Calculated properties

| formula | symmetry | case | method | result | lab value |
|---|---|---|---|---|---|
| stishovite (SiO2) | - | under uniaxial strain of +2% in the [100] direction, other dimensions fixed | B3LYP | calculated band gap 7.68 eV | unstrained SiO2 (P42/mnm): optical gap 8.75 eV (single crystal, 290 K, optical absorption threshold) |
| Li2CN2 | I4/mmm | +2% axial strain in the [001] direction | GGA-PBEsol | longitudinal speed of sound in a polycrystal 6.949 km/s; transverse speed of sound in a polycrystal 3.417 km/s; elastic Debye temperature 503.9 K | - |
| ordered Ge0.25Si0.75 | P3m1 | biaxially strained by -1.6% in the (0001) plane | HSE06 hybrid DFT | calculated smallest direct gap 1.726 eV | - |
| YNiSb | F-43m | - | GGA-PBEsol | Poisson's ratio (Hill average) 0.245; longitudinal speed of sound in a polycrystal 5.031 km/s; transverse speed of sound in a polycrystal 2.925 km/s; elastic Debye temperature 352.7 K | - |
| MoB | P-6m2 | - | DFT-LDA | formation energy 0.05 eV per atom | MoB (I41/amd): formation enthalpy -103.9 kJ/mol, or -0.5384 eV/atom (powder, 298 K) |
| ordered Sn0.5Ge0.5O2 | I41/a | - | HSE06@PBE | calculated band gap 2.95 eV | - |
| rock salt TiN | - | - | GGA-PBEsol | density of states within about 0.2 eV of the Fermi level 0.404 states/eV per atom; mean Fermi velocity 7.307 10⁵ m/s; Drude plasma energy (mean over directions) 7.917 eV; resistivity times mean free path, ρλ (mean over directions) 5.962 10⁻¹⁶ Ω m² | plasma energy 7 eV |
| TaV2 Laves phase | Fd-3m | - | r2SCAN meta-GGA | lowest optical phonon at the zone centre (negative if imaginary) 133.6 cm⁻¹ | - |